Calculated properties

Na2YInI6 [R3], Mn substituting for Na (site 2 of 2), 1 in 6 by DFT-PBEsol => calculated maximum bandgap in the neighbourhood of the Fermi energy 1.380 eV, calculated occupied-unoccupied gap 0.582 eV
monoclinic ZnWO₄, lutetium atom occupying a tungsten lattice site, 1 in 4 by HLE16 => calculated maximum bandgap in the neighbourhood of the Fermi energy 1.912 eV, calculated occupied-unoccupied gap 0.017 eV
Ca4IrO6 [R-3c] by hybrid DFT (HSE06) => calculated maximum bandgap in the neighbourhood of the Fermi energy 2.705 eV, calculated occupied-unoccupied gap 0.987 eV, max. atomic spin moment ms 0.691 Bohr magnetons [expt.: ordered moment = 0.42 μB (for Ir, taking the moments' arrangement from a calculation, at 4 K, by neutron diffraction, on a powder)]
trigonal Ga₂Al₄P₃As₃ [P3m1, No. 156], germanium atom occupying a gallium lattice site (site 1 of 2), 1 in 8 by HSE12s (remark: doubtful) => calculated maximum bandgap in the neighbourhood of the Fermi energy 0.840 eV, total spin moment per cell 0.500 Bohr magnetons, max. atomic spin moment ms 0.080 Bohr magnetons
rhombohedral NaScIn₂Cl₆ [R3, No. 146] by hybrid DFT (HSE06) => calculated maximum bandgap in the neighbourhood of the Fermi energy 4.179 eV, calculated occupied-unoccupied gap 4.179 eV
Ag2CdZn3Ga2S8 [P1] by DFT (r2SCAN) => calculated maximum bandgap in the neighbourhood of the Fermi energy 2.001 eV, calculated occupied-unoccupied gap 2.001 eV
MgSiO₃ perovskite, bismuth atom occupying a magnesium lattice site, 1 in 8 by DFT-PBEsol => calculated maximum bandgap in the neighbourhood of the Fermi energy 4.102 eV, calculated occupied-unoccupied gap 0.000 eV [expt.: undoped MgSiO3 (enstatite, Pbca): band gap = 8.8 eV (300 K, normal-incidence specular reflectance)]
Cd4Hg3S6Se [R3m], neutral S vacancy (site 6 of 6), 42-atom cell by hybrid DFT (HSE06) => calculated maximum bandgap in the neighbourhood of the Fermi energy 0.568 eV, calculated occupied-unoccupied gap 0.568 eV, total spin moment per cell 0.000 Bohr magnetons, max. atomic spin moment ms 0.000 Bohr magnetons
CdBr₂, zinc atom occupying a cadmium lattice site in a sheet, 1 in 12 by DFT (r2SCAN) => calculated maximum bandgap in the neighbourhood of the Fermi energy 3.979 eV, calculated occupied-unoccupied gap 3.979 eV
Ag2SiS3 [P21/c] by TASK => calculated maximum bandgap in the neighbourhood of the Fermi energy 2.680 eV, calculated occupied-unoccupied gap 2.680 eV
monoclinic InGaAlP₃ [Cc, No. 9] by DFT (r2SCAN) => calculated maximum bandgap in the neighbourhood of the Fermi energy 1.932 eV, calculated occupied-unoccupied gap 1.932 eV
HfZrS₂Se₂, phosphorus atom occupying a selenium lattice site (site 1 of 4) in a sheet, 1 in 12 by SOGGA => calculated maximum bandgap in the neighbourhood of the Fermi energy 0.690 eV, calculated occupied-unoccupied gap 0.000 eV
Tl2InBiBr6 [R3] by hybrid DFT (HSE06) => calculated maximum bandgap in the neighbourhood of the Fermi energy 2.138 eV, calculated occupied-unoccupied gap 2.138 eV
In3GaAl3N7 [Cm] by hybrid DFT (HSE06) => calculated maximum bandgap in the neighbourhood of the Fermi energy 2.122 eV, calculated occupied-unoccupied gap 2.122 eV
monoclinic wolframite ScNbO₄, molybdenum atom occupying a niobium lattice site, 1 in 4 by r2SCAN+rVV10 => calculated maximum bandgap in the neighbourhood of the Fermi energy 2.370 eV, calculated occupied-unoccupied gap 0.728 eV [expt.: undoped ScNbO4 (monoclinic wolframite-type, P2/c): band gap = 4.8 eV (powder, UV-vis diffuse reflectance)]
kyanite (Al₂SiO₅) [P-1, No. 2] by B1WC => calculated maximum bandgap in the neighbourhood of the Fermi energy 7.379 eV, calculated occupied-unoccupied gap 7.379 eV [expt.: band gap = 9.4 eV (kyanite, 300 K, normal-incidence specular reflectance)]